Computed values

PBE run on rock salt lanthanum monoselenide finished: length of lattice vector a = 6.104 Å, ρ_calc = 6.362 g/cm^3, avg. NN distance rNN = 3.052 Å, shortest La–X distance (X in the first shell) = 3.052 Å, longest center-to-vertex distance in the La coordination polyhedron = 3.052 Å [experiment: a = 6.067 Å (fcc)]
PBEsol run on BaSr3F8 (R-3m), -1% biaxial strain in the (0001) plane finished: length of lattice vector a = 4.114 Å, unit cell dimension c = 41.04 Å, ρ_calc = 4.573 g/cm^3, avg. NN distance rNN = 2.502 Å, shortest Sr–X distance (X in the first shell) = 2.485 Å, longest center-to-vertex distance in the Sr coordination polyhedron = 2.513 Å
PBE run on orthorhombic Cd1 Mg1 O3 Zn1 (Imm2), +1.5% strain applied along the [100] axis finished: length of lattice vector a = 3.423 Å, lattice parameter b = 3.395 Å, unit cell dimension c = 14.22 Å, ρ_calc = 5.025 g/cm^3, avg. NN distance rNN = 2.043 Å, shortest O–X distance (X in the first shell) = 1.999 Å
PBE run on SiGe (P1), at 2.5 GPa finished: length of lattice vector a = 5.728 Å, lattice parameter b = 5.881 Å, unit cell dimension c = 5.881 Å, ρ_calc = 4.358 g/cm^3, avg. NN distance rNN = 2.392 Å, shortest Ge–X distance (X in the first shell) = 2.418 Å
PBEsol run on tetragonal Ag1 In2 Sn2 (I4mm), (001) in-plane biaxial strain of -1.5% finished: length of lattice vector a = 3.201 Å, unit cell dimension c = 23.15 Å, ρ_calc = 8.047 g/cm^3, avg. NN distance rNN = 3.082 Å, shortest Sn–X distance (X in the first shell) = 3.024 Å, longest center-to-vertex distance in the Sn coordination polyhedron = 3.434 Å
PBE+D3(BJ) run on trigonal Mo1 S1 Se3 W1 (P3m1) finished: length of lattice vector a = 3.246 Å, unit cell dimension c = 12.61 Å, ρ_calc = 7.925 g/cm^3, avg. NN distance rNN = 2.490 Å
PBE run on La5Fe3Al2 (I213) finished: length of lattice vector a = 9.765 Å
PBEsol run on orthorhombic NbP (niobium phosphide) (Pnma), (100) in-plane biaxial strain of +2.4% finished: length of lattice vector a = 5.838 Å, lattice parameter b = 3.375 Å, unit cell dimension c = 6.603 Å, ρ_calc = 6.324 g/cm^3, avg. NN distance rNN = 2.492 Å, shortest Nb–X distance (X in the first shell) = 2.492 Å [experiment: unstrained NbP (tetragonal, I41md): density = 6.5 g/cm³ (298 K)]
PBEsol run on orthorhombic Co2 Ni3 Si10 (Immm), (001) in-plane biaxial strain of +2% finished: length of lattice vector a = 3.852 Å, lattice parameter b = 5.443 Å, unit cell dimension c = 18.62 Å, ρ_calc = 4.889 g/cm^3, avg. NN distance rNN = 2.298 Å, shortest Ni–X distance (X in the first shell) = 2.309 Å
PBE+U run on monoclinic F3 Fe1 O3 V2 (P2_1) finished: length of lattice vector a = 4.730 Å, lattice parameter b = 4.738 Å, unit cell dimension c = 9.364 Å, lattice angle β of the conventional cell = 90.20 deg
r2SCAN run on tetragonal Ni1 W1 (P4/mmm), (001) in-plane biaxial strain of -1.6% finished: length of lattice vector a = 2.611 Å, unit cell dimension c = 3.808 Å, ρ_calc = 15.51 g/cm^3, avg. NN distance rNN = 2.611 Å, shortest Ni–X distance (X in the first shell) = 2.611 Å, longest center-to-vertex distance in the Ni coordination polyhedron = 2.652 Å
PBE+D3(BJ) run on monoclinic Mo2 S6 W1 (Cm), (001) in-plane biaxial strain of +3% finished: length of lattice vector a = 5.628 Å, lattice parameter b = 9.748 Å, unit cell dimension c = 6.195 Å, ρ_calc = 5.824 g/cm^3, avg. NN distance rNN = 2.421 Å, shortest W–X distance (X in the first shell) = 2.419 Å
r2SCAN run on hexagonal Ca2 H3 N1 O6 (P-62m) finished: length of lattice vector a = 6.325 Å, unit cell dimension c = 3.338 Å, ρ_calc = 2.774 g/cm^3, avg. NN distance rNN = 1.312 Å
PBE+D3(BJ) run on hexagonal Al2 N1 P1 (P-6m2), pressurized to 4 GPa finished: length of lattice vector a = 3.640 Å, unit cell dimension c = 5.267 Å, ρ_calc = 2.719 g/cm^3, avg. NN distance rNN = 2.101 Å, shortest P–X distance (X in the first shell) = 2.101 Å, longest center-to-vertex distance in the P coordination polyhedron = 2.101 Å
PBE run on hexagonal Bi3 Fe1 Ta5 (P6_3/mcm) finished: length of lattice vector a = 8.635 Å, unit cell dimension c = 5.555 Å
r2SCAN run on rock salt sodium iodide, pressurized to 1 GPa finished: length of lattice vector a = 6.340 Å, ρ_calc = 3.907 g/cm^3, avg. NN distance rNN = 3.170 Å, shortest I–X distance (X in the first shell) = 3.170 Å, longest center-to-vertex distance in the I coordination polyhedron = 3.170 Å, volumetric strain = -4.873 % [experiment: NaI (Fm-3m) at ambient pressure: density = 3.6 g/cm³; NaI (rocksalt, Fm-3m) at ambient pressure: a = 6.473 Å (298 K)]
PBE run on orthorhombic ZnMn2O4 (zinc manganite) (Imma), (001) in-plane biaxial strain of -0.5% finished: length of lattice vector a = 5.836 Å, lattice parameter b = 5.943 Å, unit cell dimension c = 8.762 Å, ρ_calc = 5.229 g/cm^3, avg. NN distance rNN = 1.958 Å, shortest O–X distance (X in the first shell) = 1.918 Å [experiment: unstrained ZnMn2O4 (hetaerolite, tetragonal, I41/amd): density = 5.18 g/cm³ (specific gravity of mineral)]
r2SCAN run on monoclinic S4 Se4 Sn3 Ti1 (C2/m), +2.4% strain applied along the [001] axis finished: length of lattice vector a = 12.61 Å, lattice parameter b = 7.686 Å, unit cell dimension c = 7.498 Å, ρ_calc = 4.703 g/cm^3, avg. NN distance rNN = 2.564 Å, shortest S–X distance (X in the first shell) = 2.480 Å
PBE run on orthorhombic Ir1 Si2 Tb1 (Immm) finished: length of lattice vector a = 4.208 Å, lattice parameter b = 8.625 Å, unit cell dimension c = 15.76 Å, ρ_calc = 9.459 g/cm^3, avg. NN distance rNN = 2.551 Å, shortest Si–X distance (X in the first shell) = 2.374 Å
r2SCAN+D3(BJ) run on trigonal Ga2 In2 Se3 Te1 (P3m1), (0001) in-plane biaxial strain of -1.6% finished: length of lattice vector a = 3.904 Å, unit cell dimension c = 16.91 Å, ρ_calc = 5.460 g/cm^3, avg. NN distance rNN = 2.586 Å, shortest Se–X distance (X in the first shell) = 2.509 Å, longest center-to-vertex distance in the Se coordination polyhedron = 2.617 Å
LDA run on trigonal Ag2 Ge1 O4 Pb1 (P-3m1), pressurized to 4 GPa finished: length of lattice vector a = 3.186 Å, unit cell dimension c = 12.71 Å, ρ_calc = 8.311 g/cm^3, avg. NN distance rNN = 2.054 Å, shortest Ge–X distance (X in the first shell) = 2.064 Å, longest center-to-vertex distance in the Ge coordination polyhedron = 2.064 Å
PBEsol run on monoclinic Ga1 N7 Sc5 Y1 (Cm), (001) in-plane biaxial strain of +2.4% finished: length of lattice vector a = 10.80 Å, lattice parameter b = 3.255 Å, unit cell dimension c = 9.471 Å, ρ_calc = 4.831 g/cm^3, avg. NN distance rNN = 2.200 Å, shortest Ga–X distance (X in the first shell) = 2.103 Å
PBE run on rhombohedral Ag2 Al1 B1 O6 Zr1 (R3m) finished: length of lattice vector a = 5.564 Å, unit cell dimension c = 16.55 Å, ρ_calc = 4.947 g/cm^3, avg. NN distance rNN = 1.795 Å
r2SCAN run on monoclinic Ag1 Au1 Bi2 K4 (C2/m), (100) in-plane biaxial strain of -1% finished: length of lattice vector a = 8.286 Å, lattice parameter b = 10.55 Å, unit cell dimension c = 6.405 Å, ρ_calc = 5.213 g/cm^3, avg. NN distance rNN = 3.176 Å, shortest Au–X distance (X in the first shell) = 2.764 Å
PBEsol run on ZrNbCN (R3m), -1% biaxial strain in the (0001) plane finished: length of lattice vector a = 3.154 Å, unit cell dimension c = 15.78 Å, ρ_calc = 7.700 g/cm^3, avg. NN distance rNN = 2.223 Å, shortest Zr–X distance (X in the first shell) = 2.260 Å, longest center-to-vertex distance in the Zr coordination polyhedron = 2.288 Å
PBE run on hexagonal ordered Li3P0.5As0.5 (P-6m2) finished: length of lattice vector a = 4.315 Å, unit cell dimension c = 7.701 Å, ρ_calc = 1.973 g/cm^3, avg. NN distance rNN = 2.507 Å, shortest As–X distance (X in the first shell) = 2.491 Å, longest center-to-vertex distance in the As coordination polyhedron = 2.812 Å
PBE+U run on cubic F12 Mg1 Mn3 Rb4 (Im-3m) finished: length of lattice vector a = 8.526 Å
PBE run on tetragonal Ge1 Mn1 Si2 V4 (I4/mcm) finished: length of lattice vector a = 9.336 Å, unit cell dimension c = 4.805 Å
PBEsol run on thortveitite-type yttrium disilicate, (001) in-plane biaxial strain of +1.5% finished: length of lattice vector a = 6.961 Å, lattice parameter b = 9.100 Å, unit cell dimension c = 4.662 Å, ρ_calc = 3.981 g/cm^3, avg. NN distance rNN = 1.749 Å, shortest Si–X distance (X in the first shell) = 1.634 Å [experiment: Y2Si2O7 (C2/m): a = 6.873, b = 8.97, c = 4.718 Å (298 K, on the paper's own axes); unstrained Y2Si2O7 (keiviite, monoclinic, thortveitite group, C2/m): density = 4.05 g/cm³]
PBE run on rhombohedral ordered Sn0.25Ge0.75 (R3m) finished: length of lattice vector a = 4.240 Å, unit cell dimension c = 20.82 Å, ρ_calc = 5.174 g/cm^3, avg. NN distance rNN = 2.548 Å, shortest Ge–X distance (X in the first shell) = 2.493 Å, longest center-to-vertex distance in the Ge coordination polyhedron = 2.692 Å
PBE+D3(BJ) run on hexagonal Se4 Ta1 V1 (P-6m2), (0001) in-plane biaxial strain of -0.8% finished: length of lattice vector a = 3.348 Å, unit cell dimension c = 12.13 Å, ρ_calc = 7.726 g/cm^3, avg. NN distance rNN = 2.534 Å, shortest Se–X distance (X in the first shell) = 2.490 Å, longest center-to-vertex distance in the Se coordination polyhedron = 2.578 Å
PBEsol run on trigonal Al4 As1 Ga4 P7 (P3m1), -0.5% strain applied along the [0001] axis finished: length of lattice vector a = 3.870 Å, unit cell dimension c = 25.32 Å, ρ_calc = 3.432 g/cm^3, avg. NN distance rNN = 2.364 Å, shortest P–X distance (X in the first shell) = 2.352 Å, longest center-to-vertex distance in the P coordination polyhedron = 2.371 Å